DFT results

1. HfAl2BaO6 (I-42m, #121): mBJ mean electron effective mass 1.41 m_e
2. ordered Sn0.375Si0.625 (C2/c, #15): PBE0 calculated smallest direct gap 1.726 eV
3. Bi2GaTl (P4/mmm, #123): DFT (LDA) density of states within about 0.2 eV of the Fermi level 0.483 states/eV per atom
4. SnGeO4 (Cmmm), +0.75% shear strain between [100] and [001]: rigid-ion Morse (force field) lowest optical phonon at the zone centre (negative if imaginary) 166.6 cm⁻¹
5. MoSnSe4 (P-6m2, #187), -3% equibiaxial strain in (0001): rev-vdW-DF2 strain normal to the (0001) plane 4.626 %
6. CaCu2Ge2 (I4/mmm): WC volume 17.1 Å³/atom
7. HfS2 (Fd-3m, #227): DFT-PBE calculated band gap 0.67 eV; vs experiment: HfS2 (phase not stated): band gap 2.0 eV (bulk)
8. wurtzite ZnSe (P63mc, #186): PBE0@PBE calculated band gap 2.89 eV; vs experiment: band gap 2.87 eV (at 15 K, by transmission spectroscopy, on a single crystal)
9. ZrO2 (Pca21): vdW-DF-cx calculated smallest direct gap 3.980 eV; vs experiment: ZrO2 (monoclinic, P21/c): smallest direct gap 5.3 eV (electron energy loss spectroscopy)
10. CuCo2 (P-3m1, #164), ε_biax = +3% in the (0001) plane, all other strains zero: MEAM (force field) energy relative to the unstrained cell 25.97 meV/atom, mean in-plane stress, positive in tension 11.15 GPa
11. ordered W0.5Mo0.5Se2 (P-6m2, #187): rVV10 lattice constant a 3.354 Å, lattice constant c 13.15 Å, density 7.720 g/cm³, mean distance to the nearest neighbour 2.571 Å
12. Zr2HfN3 (P2/m, #10): DFT-PBEsol density of states within about 0.4 eV of the Fermi level 0.321 states/eV per atom
13. V2TiNbO8 (Pm, #6): DFT-PBE density of states within about 0.4 eV of the Fermi level 0.361 states/eV per atom, spin polarisation near the Fermi level 91.29 %, largest spin moment on one atom 1.428 μB
14. CoYSrO4 (Cmmm, #65), Amm2 site ordering, fraction of unlike pairs = 67%: AM05 calculated band gap 0.00 eV
15. spinel Si3N4, at 4.5 gigapascals: RPBE volume 8.4 Å³/atom; vs experiment: Si3N4 (P63/m) at ambient pressure: volume 10.39 Å³/atom (150 K, diffraction)
16. ordered In0.75Ga0.25Te0.5Se0.5 (P3m1, #156), uniaxial strain ε = -1.5% along [1-100]: r2SCAN+rVV10 energy relative to the unstrained cell 1.329 meV/atom, uniaxial stress, positive in tension -0.910 GPa